crystal; symmetry; case; experimental value; theory; result
monoclinic LaNaNb4O12; #3; -; -; HSE06; calculated E_gap 3.9 eV
TaNBr; Pmmn; -; -; r2SCAN+rVV10; "spectral width of the transparent region above the lowest plasmon frequency 0.59 eV; hyperbolic bandwidth 2.46 eV; C* 16; CIELAB lightness 73; a* -6; CIE 1976 colour parameter b* 15"
tetragonal Li5SbTl2; #139; -; -; r2SCAN; V/N 19 Å³ per atom
rhombohedral CO6Pb2Se; #146; -; -; r2SCAN+rVV10; formation energy per atom -1.3 eV per atom
orthorhombic PtS3Sn; #62; -; -; HSE06+D3; V/N 19 Å³ per atom
orthorhombic AlSbSeZn; #31; -; -; HSE06; V/N 26 Å³ per atom
tetragonal HfO9P2Zn2; #108; -; -; r2SCAN; V/N 13 Å³ per atom
cubic TiW3; #225; -; -; r2SCAN, Reuss's bound at 300 K; r2SCAN Reuss-averaged bulk modulus at 300 K 256 GPa
orthorhombic HNb; #67; -; -; r2SCAN; formation energy per atom -0.2 eV per atom
orthorhombic CCd2Th3; #65; -; -; r2SCAN; "density ρ 10.11 g/cc; decomposition energy (negative if stable) 13 meV atom⁻¹; cohesive energy 4.88 eV per atom; total DOS at the Fermi energy 0.63 per eV per atom"
cubic InNb6Rh; #200; -; -; linear response in r2SCAN; electron-phonon coupling parameter λ_el-ph 1.35
cubic Ba2BiO6Pb; #225; -; -; r2SCAN, for the best-conducting or the mean polarisation; "photon energy at which the imaginary part of the interband dielectric function reaches 1 (highest-conductivity polarization or polarization average) 0.54 eV; ħω_p of the lowest plasmon (most conductive polarisation or polarisation average) 1.72 eV"
orthorhombic F2O2TlV; #38; -; -; r2SCAN; formation energy per atom -2.4 eV per atom
LuBi2O4I; P4/mmm; -; -; r2SCAN; "relative coherence contribution to the lattice thermal conductivity at 300 K (r2SCAN) 5 %; lattice thermal conductivity anisotropy ratio κ_max/κ_min at 300 K (BTE, r2SCAN) 5.17; lattice contribution to the thermal conductivity along the least conducting axis at 300 K, calculated by solving the BTE with the r²SCAN functional 1.27 W m-1 K-1; average frequency-normalised phonon broadening at 300 K at the r2SCAN level 3.5 %; lattice thermal conductivity along the most conductive direction at 300 K (BTE, r2SCAN) 6.56 W m-1 K-1; phonon mean free path at 50% cumulative lattice thermal conductivity at 300 K (BTE, r2SCAN) 15.3 nm"
orthorhombic F6HfPb; #67; -; -; r2SCAN; calculated smallest valence-to-conduction band separation at the same k-point 5.71 eV
tetragonal BaS2; #140; gap: HSE06, wavelength: 589, thickness: 500; -; r2SCAN with independent particles and HSE06's gap; "polarization anisotropy of the absorption onset 0.29 eV; absorption coefficient at 589 nm 0.00 per μm; theoretical maximum solar cell efficiency for a film 500 nm thick 4.5 %; IPA optical dielectric constant 4.89"
trigonal CClFMo2; #156; -; -; vdW-DF-cx; magnetization M 0.0 μB per atom
hexagonal AuBaSi; #187; -; -; r2SCAN; "density ρ 7.37 g/cc; decomposition energy (negative if stable) 48 meV atom⁻¹; cohesive energy 4.04 eV per atom; total DOS at the Fermi energy 0.64 per eV per atom"
cubic MgRh2; #227; -; -; r2SCAN; magnetization M 0.0 μB per atom
tetragonal BaFe2HoO5; #123; -; volume = 12.95 Å³/atom (diffraction); r2SCAN; V/N 13 Å³ per atom
triclinic Tl3MoO4(HTeO3)·2H2O; #2; -; -; r2SCAN+rVV10; calculated E_gap 2.8 eV
rhombohedral K2O7Si2Sn; #148; -; -; r2SCAN+rVV10; "frequency of the softest optical mode at the Brillouin-zone center 104 cm-1; maximum zone-center phonon frequency with LO-TO splitting 1110 cm-1"
orthorhombic Al2Ge2Ra3; #71; -; -; r2SCAN; V/N 34 Å³ per atom
orthorhombic Ca3Ga2Zn2; #71; -; -; r2SCAN; "density ρ 3.88 g/cc; decomposition energy (negative if stable) 17 meV atom⁻¹; cohesive energy 2.55 eV per atom; total DOS at the Fermi energy 0.51 per eV per atom"
rhombohedral AgLiS4Y2; #166; -; -; r2SCAN; formation energy per atom -1.8 eV per atom
orthorhombic AgS2Sc; #65; -; -; r2SCAN; formation energy per atom -1.3 eV per atom
ThRhSb; P63mc; -; -; r2SCAN; formation energy per atom -1.1 eV per atom
monoclinic F8Sn3; #14; -; -; r2SCAN+rVV10; V/N 15 Å³ per atom
hexagonal Li2PPd; #194; -; -; a learned potential, on a structure that the potential relaxed and DFT didn't; "MLIP-relaxed volume (no DFT relaxation) 14.08 Å³ per atom; MLFF formation energy E_form of the MLFF-optimised structure without DFT re-optimisation -0.689 eV per atom; MLIP energy above competing phases (MLIP-relaxed structure, no DFT relaxation) 43 meV atom⁻¹"
rhombohedral Bi2In2Se3Te2; #166; -; -; HSE06; calculated smallest valence-to-conduction band separation at the same k-point 0.16 eV
monoclinic Li2O13Si6; #5; -; -; r2SCAN+rVV10; calculated smallest valence-to-conduction band separation at the same k-point 5.88 eV
monoclinic Cs3F23Hg6Sn4; #12; -; -; r2SCAN with independent particles and HSE06's gap, at long wavelengths; "Δn(ω→0) in the IPA 0.372; long-wavelength refractive index (IPA) 1.76"